## AlP in Aem2
r²SCAN results
net magnetization: 0.00 μ_B/atom

## FeNbI6 in P-31m
r²SCAN+U results
net magnetization: 0.62 μ_B/atom

## NaGaF4 in I41/a
r²SCAN0 results
net magnetization: 0.00 μ_B/atom

## CsRbNb2Cl6 in Fm-3m
r²SCAN+rVV10 results
net magnetization: 0.00 μ_B/atom

## SrIn2Se4 in I422
r²SCAN+rVV10 results
net magnetization: 0.00 μ_B/atom

## vacancy-ordered double perovskite Cs2WCl6
GGA-PBE results
net magnetization: 0.22 μ_B/atom

## Li13Ga5 in Amm2
GGA-PBE results
net magnetization: 0.00 μ_B/atom

## K5NaO2Br2 in Amm2
r²SCAN+rVV10 results
net magnetization: 0.00 μ_B/atom

## GeAs in P3m1
r²SCAN+D4 results
net magnetization: 0.00 μ_B/atom

## Fe2Mo2O10H3 in P-1
r²SCAN+U results
net magnetization: 0.00 μ_B/atom

## Ti2ON in P4/mmm
GGA-PBE results
net magnetization: 0.00 μ_B/atom

## KAsSe2 in Cc
rev-vdW-DF2 results
net magnetization: 0.00 μ_B/atom

## CoTaO4 in I41md
GGA-PBE results
net magnetization: 0.00 μ_B/atom

## CsBiTa2O7 in Amm2
r²SCAN results
net magnetization: 0.00 μ_B/atom

## Ti2O in Pnnm
r²SCAN results
net magnetization: 0.00 μ_B/atom

## Li3NbO4 in P63mc
r²SCAN results
net magnetization: 0.00 μ_B/atom

## Hf6NiSb2 in P-62m
r²SCAN results
net magnetization: 0.00 μ_B/atom

## B2H6 in Cmce
r²SCAN+D4 results
net magnetization: 0.00 μ_B/atom

## EuPdPb in Pnma
GGA-PBE results
net magnetization: 2.32 μ_B/atom
expt.: saturation moment per atom 2.133 μB (powder, in a saturating field, 3 K, vibrating sample magnetometry at 80 kOe)

## ZnSiN2 in I-42d
r²SCANh results
net magnetization: 0.00 μ_B/atom

## β-PtI2
r²SCAN+rVV10 results
net magnetization: 0.00 μ_B/atom

## LiSc2Mg2Ti2C in R-3m
r²SCAN results
net magnetization: 0.20 μ_B/atom

## Na2LaAcO4 in P21/m
r²SCAN results
net magnetization: 0.00 μ_B/atom

## VMnB4 in P-6m2
r²SCAN results
net magnetization: 0.00 μ_B/atom

## LiSc3Al3Si2 in P-62m
r²SCAN results
net magnetization: 0.00 μ_B/atom

## (As4O6)(P4O9) in R3
r²SCAN+D4 results
net magnetization: 0.00 μ_B/atom

## La2GaAlO6 in R-3
GGA-PBE results
net magnetization: 0.00 μ_B/atom

## IrTeI in F-43m
rev-vdW-DF2 results
net magnetization: 0.00 μ_B/atom

## Ag3NbSe4 in I-42m
r²SCAN+rVV10 results
net magnetization: 0.00 μ_B/atom

## rock salt PbPo
r²SCAN+rVV10 results
net magnetization: 0.00 μ_B/atom

## FeTa2O6 in P42/mnm
r²SCAN+U results
net magnetization: 0.44 μ_B/atom

## HoRhCuSi2 in I-4m2
r²SCAN results
remark: 4f moments left out
net magnetization: 0.00 μ_B/atom